Computed values

Hf2Ti2CN3 (R3m), neutral C vacancy, 32-atom cell, from the pure elements by DFT-LDA (remark: doubtful: it includes the strain energy of another functional's geometry) -> formation energy 1.65 eV
Co$_{4}$GeSi$_{3}$ (#146) by DFT (PBEsol) -> lattice constant a 6.255 Å, lattice constant c 7.712 Å
ScNbO4 (I41/a), (001) surface, 10.6 Å film by DFT (PBE) -> theoretical smallest direct gap 3.425 eV [measured: ScNbO4 (P2/c): optical gap = 4.8 eV (from a fit with excitons, not a Tauc plot, at room temperature, by diffuse reflectance, on a powder)]
Pb$_{2}$TeS (#166), (11-20) surface, film thickness 6.7 Å by PET-MAD-S 1.6 (machine-learned potential) -> surface energy 0.53 J/m²